First-principles data

[PW91] ZrNi4Zn (space group F-43m), +1.6% uniaxial strain along [001]: density of states N(E) averaged over approximately EF ± 0.2 eV = 0.614 states/eV per atom
[MACE-MPA-0 (machine-learned potential)] Cu2ScGaO4 (space group P-3m1) (remark: without LO-TO splitting): highest-frequency Γ mode without LO–TO splitting = 680 cm⁻¹
[DFT-LDA] Pt5PdGe2Si (space group Amm2), at 3 GPa: density of states N(E) averaged over approximately EF ± 0.2 eV = 0.218 states/eV per atom
[GGA-PBE] Ba2TiRuO6 (space group P4/mmm): density of states N(E) averaged over approximately EF ± 0.2 eV = 0.382 states/eV per atom, DOS spin polarization near EF = 18.35 %
[rVV10] GeScSb3S7 (space group P3m1): frequency of the lowest Γ-point optical mode (negative values denote imaginary frequencies) = 10.77 cm⁻¹
[vdW-DF-cx] CdSn2SSe2 (space group P3m1): frequency of the lowest Γ-point optical mode (negative values denote imaginary frequencies) = 61.71 cm⁻¹
[GGA-PBE] Al2O3 (aluminum oxide) (space group R-3), -3% biaxial strain in the (0001) plane: static εr = 8.8; vs experimental value: unstrained Al2O3 (phase not stated): static permittivity = 9.7 (ceramic, at 1 MHz)
[DFT-LDA] Hg5S2Se2Te (space group Imm2), +4.5% shear strain between [010] and [100]: total energy per atom referenced to zero strain = 1.373 meV per atom, τ_shear = 0.357 GPa
[GGA-PBE] δ′-NbN (space group P63/mmc), -2% biaxial strain in the (11-20) plane: mean atomic volume = 10.4 Å^3/atom; vs experimental value: unstrained NbN (P63/mmc): volume = 10.55 Å³/atom (diffraction)
[HSE06 hybrid DFT] Li2TiWO6 (space group Pmm2): calculated band gap = 2.49 eV
[GGA-PBE] Nb2MnFe (space group P4/mmm) (remark: doubtful): mean Fermi velocity ⟨vF⟩ = 3.189 10⁵ m/s
[rev-vdW-DF2] AlBN2 (space group P-6m2): E_f = -0.55 eV atom⁻¹
[GGA-PBE] MgZn5O6 (space group Cm), +2.4% biaxial strain in the (001) plane, other dimensions held (remark: doubtful): total energy per atom referenced to zero strain = 11.99 meV per atom
[vdW-DF-cx] BaCaNb2O6 (space group Fm-3m), on the lattice of BaSrNb2O6: calculated band gap = 0.00 eV
[DFT-LDA] ZrMoN2 (space group P-6m2), +1% biaxial strain in the (0001) plane: density of states N(E) averaged over approximately EF ± 0.2 eV = 0.274 states/eV per atom, mean Fermi velocity ⟨vF⟩ = 2.397 10⁵ m/s
[DFT-LDA] TiFe3Ge8 (space group C222): volumetric mass density = 7.825 g/cc, average nearest-neighbor distance = 2.480 Å, lattice parameter along the a axis = 4.890 Å, b-axis length = 8.368 Å, cell length c = 8.261 Å, average of the 10 shortest interatomic distances from the Ti site = 2.550 Å
[PBE+D4] NaLi2Bi3S6 (space group C2/m), +3% biaxial strain in the (010) plane, other dimensions held (remark: doubtful): harmonic average of the effective mass of holes over crystal directions = 0.618 m₀
[DFT-LDA] HfZrO4 (HZO) (space group Pc), -1% uniaxial strain along [010]: mean atomic volume = 10.8 Å^3/atom
[GGA-PBEsol] NbMoAl10 (space group P312): mean atomic volume = 15.6 Å^3/atom
[GGA-PBEsol] Ga2BP3 (space group P3m1): mean atomic volume = 17.2 Å^3/atom
[SevenNet-l3i5 (machine-learned potential)] In2GeSiO7 (space group Cm), -1% uniaxial strain along [010]: mean atomic volume = 12.9 Å^3/atom
[GGA-PBEsol] TaNbTiN3 (space group P-6m2), +2% uniaxial strain along [11-20], other dimensions held: density of states N(E) averaged over approximately EF ± 0.4 eV = 0.373 states/eV per atom
[GGA-PBEsol] D022 Ni3Ta (space group I4/mmm): volumetric mass density = 12.45 g/cc, average nearest-neighbor distance = 2.537 Å, lattice parameter along the a axis = 3.588 Å, cell length c = 7.399 Å, average of the 12 shortest interatomic distances from the Ta site = 2.563 Å; vs experimental value: a = 3.627, c = 7.455 Å (D022)
[EAM (force field)] ZrMoNi6 (space group Pmm2) (remark: without LO-TO splitting): highest-frequency Γ mode without LO–TO splitting = 316 cm⁻¹
[PBE+D3(BJ)] CuBiCl4 (space group C2/m): E_f = -0.80 eV atom⁻¹
[GGA-PBEsol] LaIr3 (space group R-3m), +1.6% biaxial strain in the (0001) plane, other dimensions held: average nearest-neighbor distance = 2.750 Å, shortest Ir–neighbor distance in the first coordination shell = 2.603 Å, longest Ir bond length in the first coordination shell = 2.766 Å
[r2SCAN meta-GGA] L12 MgAg3 (space group Pm-3m): mean atomic volume = 17.5 Å^3/atom; vs experimental value: volume = 17.34 Å³/atom (diffraction)
[GFN1-xTB (tight binding)] WMoS4 (space group Pm), +2.4% biaxial strain in the (001) plane: calculated band gap = 0.00 eV; vs experimental value: unstrained WMoS4 (alloy, P63/mmc): band gap = 1.4 eV (photoluminescence at ambient conditions)
[MS2] Ba2ScTaO6 (space group P4/mmm) (remark: doubtful: it includes the strain energy of another functional's geometry): E_f = -3.33 eV atom⁻¹
[DFT-LDA] W4Se5Te3 (space group P3m1): harmonic average of the effective mass of holes over crystal directions = 1.095 m₀
[AM05] HfZr4AlN6 (space group Pm): density of states N(E) averaged over approximately EF ± 0.4 eV = 0.266 states/eV per atom
[PET-OMAD-S+D3(BJ) (machine-learned potential)] laitakarite (Bi4Se3), +0.8% biaxial strain in the (0001) plane: mean atomic volume = 28.1 Å^3/atom; vs experimental value: unstrained Bi4Se3 (R-3m): volume = 30.08 Å³/atom (diffraction)